DFT results

At the HSE06+D3 level, a two-dimensional structure of zirconium sulfide ZrS2 (R-3m, rhombohedral) (number of layers: 4) shows a theoretical smallest direct gap of 2.582 eV. According to HISS+SOC, the (100) surface of ZrSnO4 (I-4m2) (7.9 Å film) has a theoretical smallest direct gap of 5.465 eV. At the SCAN level, the AlAsB2P2 (100) surface (I-4m2, tetragonal) (3.4-Å-thick slab) shows a theoretical smallest direct gap of 1.708 eV. At the LDA level, a two-dimensional structure of S2Se4Zr3 (C2/m, monoclinic) (number of layers: 3) shows a theoretical smallest direct gap of 0.566 eV. At the r2SCAN+SOC level, the (001) surface of PdTeI (P42/mmc) (11.2 Å film) (remark: doubtful: the gap is so narrow that the bands may be crossed or inverted) shows a theoretical smallest direct gap of 0.196 eV. According to HSE12s, a (100)-oriented surface of barium magnesium arsenide Ba2MgAs2 (Cmc2_1, orthorhombic) (4.5-Å-thick slab) has a theoretical smallest direct gap of 1.362 eV. At the HISS+SOC level, ULa2O6 (P-3m1) shows a theoretical smallest direct gap of 3.895 eV. At the HSE06+D3 level, a sheet of Bi2Sb2S3Te3 (P2/m) (2 layers) shows a theoretical smallest direct gap of 0.619 eV. According to HISS, the ordered Cd0.5Zn0.5Se0.5Te0.5 (010) surface (Cc, monoclinic) (8.6-Å-thick slab) has a theoretical smallest direct gap of 2.752 eV. At the LDA level, the (010) surface of YGe2NbO6 (Amm2) (12.4 Å film) shows a theoretical smallest direct gap of 2.826 eV. According to r2SCAN+D3(BJ), a two-dimensional structure of Br2ClY (C2/m, monoclinic) (1L) has a theoretical smallest direct gap of 4.755 eV. According to HSE06, the ordered Cd0.4Zn0.6S0.2Te0.8 (11-20) surface (R3m, rhombohedral) (4.3-Å-thick slab) has a theoretical smallest direct gap of 3.134 eV. At the HSE06 level, the (100) surface of CdZn2O3 (I-4m2) (6.6 Å film) shows a theoretical smallest direct gap of 2.156 eV. According to HSEsol, the (110) surface of InBN2 (I-42d) (7.9 Å film) has a theoretical smallest direct gap of 2.079 eV. At the HISS level, the Al2GaN2P (11-20) surface (P3m1, trigonal) (5.0-Å-thick slab) shows a theoretical smallest direct gap of 2.162 eV. According to N12, La2O5Te2Zr2 (I4/mmm, tetragonal) has a theoretical smallest direct gap of 0.974 eV. According to HSE06, the (010) surface of InGaAl2N4 (C2/m) (6.0 Å film) has a theoretical smallest direct gap of 0.642 eV. At the HSEsol level, a two-dimensional structure of S2Sb (C2/m, monoclinic) (1L) shows a theoretical smallest direct gap of 2.297 eV. At the HSE06 level, the (10-11) surface of SrAs2O6 (P63/mcm) (7.9 Å film) shows a theoretical smallest direct gap of 5.011 eV. According to r2SCAN+rVV10, a two-dimensional structure of ordered Zr0.75Ti0.25S2 (R-3m, rhombohedral) (1L) has a theoretical smallest direct gap of 1.010 eV. At the HSE06 level, the AsBiK6 (11-20) surface (P-6m2, hexagonal) (5.9-Å-thick slab) shows a theoretical smallest direct gap of 0.393 eV. At the HSE06 level, a (11-20)-oriented film of AsISr2 (≈9-Å-thick layer, indices in the ordered crystal's lattice basis) shows a theoretical smallest direct gap of 1.710 eV. According to HISS+SOC, the lead tin sulfide Pb4SnS5 (I4/m, tetragonal) has a theoretical smallest direct gap of 0.248 eV. Experiment gives SrTiN2 (P4/nmm) a band gap of 1.63 eV (polycrystal, optical absorption edge). At the PBEsol level, the strontium titanium nitride SrTiN2 (P4/nmm, tetragonal) shows a theoretical smallest direct gap of 0.723 eV. At the PBEsol level, the As3GeInZn (010) surface (Cm, monoclinic) (4.1-Å-thick slab) shows a theoretical smallest direct gap of 1.209 eV. At the PBEsol level, In3Al2N2P3 (Imm2) shows a theoretical smallest direct gap of 0.300 eV. According to TASK, the (10-11) surface of Li2TeF6 (P-31m) (9.6 Å film) has a theoretical smallest direct gap of 5.234 eV. At the HSE12s level, the Ag2GeSTe2 (010) surface (Cmc2_1, orthorhombic) (10.9-Å-thick slab) shows a theoretical smallest direct gap of 1.236 eV. Measurements on bulk GeS0.5Se0.5 (alloy, Pnma) find a smallest direct gap of 1.38 eV (polarised absorption and photoreflectance). At the HSE06@PBE level, a two-dimensional structure of ordered GeS0.5Se0.5 (Pmc2_1, orthorhombic) (number of layers: 3) shows a theoretical smallest direct gap of 1.618 eV. According to r2SCAN, the rhombohedral BaBiO3 (10-10) surface (7.1-Å-thick slab) has a theoretical smallest direct gap of 1.439 eV. At the HSE06 level, the lead cadmium sulfide Pb4CdS5 (Immm, orthorhombic) shows a theoretical smallest direct gap of 1.264 eV and a hole mass (harmonic mean over directions) of 0.304 m_e. At the HSE06 level, a (010)-oriented surface of strontium copper bismuth selenide SrCuBiSe3 (P2_1/m, monoclinic) (4.1-Å-thick slab) shows a theoretical smallest direct gap of 2.336 eV.